Computed values

As measured, ScAlO3 (Pnma) has a volume of 9.30 Å³/atom (diffraction). Within first-order quasi-harmonic phonons in HSE06 (with r2SCAN's k-mesh correction), ScAlO3 perovskite is found to have a mean atomic volume at room temperature from the HSE06 hybrid functional with lattice vibrations included of 9.36 Å³ per atom and a proportion of the positive thermal expansion contribution cancelled by negative-Grüneisen phonons at room temperature in HSE06 of 0.00 %.

Within first-order quasi-harmonic phonons in HSE06 (with r2SCAN's k-mesh correction), Lu2O2(O2) (C2/m) is found to have a mean atomic volume at room temperature from the HSE06 hybrid functional with lattice vibrations included of 12.33 Å³ per atom and a proportion of the positive thermal expansion contribution cancelled by negative-Grüneisen phonons at room temperature in HSE06 of 0.00 %.

When BaZnO2 (P3121) is measured, the volume is 17.00 Å³/atom (diffraction). BaZnO2 (P3_121) was studied in first-order quasi-harmonic phonons in HSE06 (with r2SCAN's k-mesh correction), where its mean atomic volume at room temperature from the HSE06 hybrid functional with lattice vibrations included equals 17.04 Å³ per atom and its proportion of the positive thermal expansion contribution cancelled by negative-Grüneisen phonons at room temperature in HSE06 equals 1 %.